Computed values

r²SCAN+rVV10 gives substitutional I on the Te site (I_{Te}) (site 2 of 4) in SnGe4STe4 (Cm) (1 in every 12 substituted) a length of lattice vector a of 7.303 Å, a cell length b of 4.141 Å, a unit-cell parameter c of 17.95 Å, an average of the 3 shortest interatomic distances from the doping site of 3.031 Å and a per-atom volume change ΔV/V_0 of 0.682 %.
PBEsol predicts that substitutional As on the Si site (As_{Si}) (site 3 of 10) in Ge2Si5 (R3m) (1 in every 30 substituted) has a length of lattice vector a of 3.901 Å, a unit-cell parameter c of 66.59 Å, an average of the 4 shortest interatomic distances from the doping site of 2.442 Å and a per-atom volume change ΔV/V_0 of 0.167 %.
rev-vdW-DF2 predicts that TaMo3S5Se3 (P3m1) has a length of lattice vector a of 3.255 Å and a unit-cell parameter c of 25.06 Å.
PBEsol predicts that Mg substituting for Ga in GaAlB2N4 (Cm) (1 in 4) has a length of lattice vector a of 10.53 Å, a cell length b of 2.810 Å, a unit-cell parameter c of 5.060 Å, an average of the 4 shortest interatomic distances from the doping site of 1.938 Å and a per-atom volume change ΔV/V_0 of 0.432 %.
r2SCAN predicts that In2AlSb3 (P3m1) has a length of lattice vector a of 4.546 Å and a unit-cell parameter c of 11.14 Å.
r2SCAN predicts that substitutional Si on the Al site (Si_{Al}) in AlGaO3 (R3c) (x_Si = 12.5%) has a length of lattice vector a of 4.893 Å, a unit-cell parameter c of 13.18 Å, an average of the 6 shortest interatomic distances from the doping site of 1.824 Å and a per-atom volume change ΔV/V_0 of 0.779 %.
PBEsol gives substitutional Pd on the Ni site (Pd_{Ni}) in FeCoPtNi (Pmmm) (x_Pd = 25%) a length of lattice vector a of 3.627 Å, a cell length b of 3.651 Å, a unit-cell parameter c of 3.687 Å, an average of the 12 shortest interatomic distances from the doping site of 2.627 Å and a per-atom volume change ΔV/V_0 of 2.506 %.
r2SCAN gives TiCu2 (Cmcm) a length of lattice vector a of 7.934 Å, a cell length b of 4.526 Å, a unit-cell parameter c of 4.382 Å, a ρ of 7.386 g cm⁻³, an average nearest-neighbor distance ⟨d_NN⟩ of 2.564 Å and a separation of the closest pair of atoms of 2.561 Å.
PBEsol predicts that a 2D slab of GeTe has a length of lattice vector a of 4.168 Å, a cell length b of 4.215 Å and a geometric thickness (center to center of the outermost atoms) of 3.048 Å.
r2SCAN gives WSiC2 (P3m1) a length of lattice vector a of 3.094 Å and a unit-cell parameter c of 16.69 Å.
PBEsol predicts that MgSnN2 (P3m1) has a length of lattice vector a of 3.420 Å, a unit-cell parameter c of 5.543 Å, a ρ of 5.058 g cm⁻³, an average nearest-neighbor distance ⟨d_NN⟩ of 2.046 Å and a separation of the closest pair of atoms of 1.994 Å.
PBEsol predicts that ScIn2AlO6 (R3) has a length of lattice vector a of 5.275 Å and a unit-cell parameter c of 13.99 Å.
r2SCAN gives Pd substituting for Cu (next to 2 Al, 5 Cu and 5 Ru) in Ru3Cu4Al3 (Pm) (12.5% Pd) a length of lattice vector a of 4.807 Å, a cell length b of 4.221 Å, a unit-cell parameter c of 6.703 Å, an average of the 12 shortest interatomic distances from the doping site of 2.672 Å and a per-atom volume change ΔV/V_0 of 1.757 %.
PBEsol predicts that Zr3Ni3Sb4 (I-43d) has a length of lattice vector a of 9.018 Å. In experiments on it, a = 9.066 Å (Guinier powder X-ray diffraction).
PBEsol gives Ti substituting for Mo in β-MoGe2 (I4/mmm) (under +1% of biaxial strain in the (001) plane, 1 in 9) a length of lattice vector a of 3.332 Å, a unit-cell parameter c of 8.182 Å, an average of the 10 shortest interatomic distances from the doping site of 2.725 Å and a per-atom volume change ΔV/V_0 of 0.400 %.
PBE gives substitutional Ga on the In site (Ga_{In}) in ordered Al0.75In0.25N (P-43m) (1 in every 4 substituted) a length of lattice vector a of 4.527 Å, an average of the 4 shortest interatomic distances from the doping site of 1.973 Å and a per-atom volume change ΔV/V_0 of -1.994 %.